First-principles data

## Nb4SiC2P (space group P-6m2)
r2SCAN meta-GGA results
volume: 13.8 Å³/atom

## Ta4Os (space group I4/m)
rev-vdW-DF2 results
volume: 17.0 Å³/atom

## Cu₅AgP (copper silver phosphide) (space group P4/mmm)
optB88-vdW results
volume: 13.7 Å³/atom

## Be₄Mg₂SeTe₅ (space group Cm), pressurized to 1 GPa
DFT (PBEsol) results
volume: 24.1 Å³/atom

## ZrCo2NiSi5 (space group P3m1)
DFT (PBEsol) results
volume: 13.9 Å³/atom

## Ti₂Ru₂CoCuAl₂ (space group P4̄m2), ordered P4̄m2 structure with 100% unlike-atom pairs
r2SCAN meta-GGA results
volume: 13.3 Å³/atom

## AlNF (space group C2/m)
r2SCAN+rVV10 results
volume: 20.2 Å³/atom

## Ba₂Mg₄GaSn₃ intermetallic (space group P4̄m2), ε_[001] = +1.5%, uniaxial
PET-OMat-S (machine-learned potential) results
volume: 29.2 Å³/atom

## TaAsP (space group P2/c), +0.8% uniaxial strain along [010]
r2SCAN-L results
volume: 17.2 Å³/atom

## A15 Mo₃Pt
PET-OMat-S (machine-learned potential) results
volume: 15.7 Å³/atom
expt.: volume = 15.50 Å³/atom (diffraction)

## Ag4CdHgSn2S4Se4 (space group P1), at 3 GPa
PET-MAD-S 1.6+D3(BJ) (machine-learned potential) results
volume: 23.9 Å³/atom

## ScPd₂Al₃ intermetallic (space group P6/mmm)
r2SCAN meta-GGA results
volume: 16.6 Å³/atom

## PtCu3Al4 (space group Im-3m)
DFT-LDA results
volume: 12.9 Å³/atom

## C₅N₄ (space group R3c), pressurized to 2 GPa
PBEsol+D3(BJ) results
volume: 11.9 Å³/atom

## HfMn₂Ni₉ intermetallic (space group P4/mmm)
DFT (PBEsol) results
volume: 11.4 Å³/atom

## Ca₄PbSeI₂ (space group P2/m)
r2SCAN meta-GGA results
volume: 33.6 Å³/atom

## BaSrAgP (space group F-43m)
AM05 results
volume: 28.4 Å³/atom

## MnRuRhGa (space group R3m)
HSE06 hybrid DFT results
volume: 13.6 Å³/atom

## CdBi₂S₄ (cadmium bismuth sulfide) (space group R3̄m), ε_[11̄00] = +1.5%, uniaxial
r2SCAN+D3(BJ) results
volume: 24.4 Å³/atom

## Ge₂Sb₂Se₅ (space group Cm), ε_[100] = +1%, uniaxial
DFT (PBEsol) results
volume: 25.2 Å³/atom

## ZrHfGaC (zirconium hafnium gallium carbide) (space group P3m1)
MACE-MPA-0 (machine-learned potential) results
volume: 16.7 Å³/atom

## NaLiTiF6 (space group P312)
PET-OMat-S (machine-learned potential) results
volume: 12.0 Å³/atom

## V₂O₅ (vanadium oxide) (space group Pbam)
PET-MAD-S 1.6 (machine-learned potential) results
volume: 13.9 Å³/atom
expt.: V2O5 (Pmmn): volume = 12.80 Å³/atom (292 K, diffraction)

## CBrN (space group P4/nmm)
r2SCAN+D3(BJ) results
volume: 22.6 Å³/atom